Computed values

crystal  space group  case  functional  remark  result  expt.
Mo3ReS8  Imm2  -2% biaxial strain in the (010) plane  r²SCAN+D3(BJ)  -  average volume per atom 17 A^3/atom  -
W4MoN5  Amm2  +1% uniaxial strain along [010]  PBE  -  average volume per atom 10 A^3/atom  -
LiSbS2  C2/c  -  PBEsol  -  average volume per atom 20 A^3/atom  -
Ag3Cu3Sn2  Pm  +3% biaxial strain in the (001) plane  revPBE  doubtful  energy difference ΔE with respect to the unstrained lattice 12.65 meV/atom  -
NiS  Fm-3m  +1% biaxial strain in the (001) plane  CHGNet 0.3.0 (machine-learned potential)  -  average volume per atom 13 A^3/atom  unstrained NiS (R3m): volume = 13.96 Å³/atom (diffraction)
PtAuIn2Ge2  R-3m  -  SevenNet-l3i5 (machine-learned potential)  -  average volume per atom 22 A^3/atom  -
Ta2Nb2C3Si  R3m  -1.5% uniaxial strain along [0001]  MACE-MPA-0 (machine-learned potential)  -  energy difference ΔE with respect to the unstrained lattice 1.821 meV/atom; tension-positive uniaxial stress -2.982 GPa  -
Cd2HgSe3  I-4m2  -  r2SCAN  -  average volume per atom 29 A^3/atom  -
In2V2O3S3  C2  +1.6% biaxial strain in the (001) plane  PBE  -  d_max from O to its first coordination shell 2.148 Å; ε_zz (z normal to the (001) plane) -1.310 %  -
Rb4CdAsP  R3m  -  r2SCAN  -  m_e* 0.27 m_e  -
Hf3SnO8  Amm2  -  LDA  -  unit-cell edge length a 3.516 Å; unit-cell parameter b 7.103 Å; lattice parameter c 10.30 Å; mass per unit volume 10.10 g/cm^3; average distance from each atom to its closest neighbor 2.032 Å; minimum first-shell distance around Sn 2.030 Å  -
RuPbS4  Cmmm  -  PBEsol  -  mass per unit volume 5.648 g/cm^3; average distance from each atom to its closest neighbor 2.387 Å; unit-cell edge length a 8.137 Å; unit-cell parameter b 8.193 Å; lattice parameter c 3.850 Å; mean bond length between the Pb site and its 6 nearest neighbours 2.644 Å  -
MoSe3  P2_1/m  -  rVV10  -  average first-shell bond length around the Se site 2.435 Å  -
Ga2AlBN4  Pm  -  PBE  -  direction-averaged hole mass m_h (harmonic mean) 0.587 m_e  -
Cs2LiLuCl6  Fm-3m  -  WC  without LO-TO splitting  highest optical phonon frequency at Γ 287 cm^-1  -
ordered ZrGe0.5Si0.5O4  I-4  -  SevenNet-l3i5 (machine-learned potential)  -  average volume per atom 10 A^3/atom  -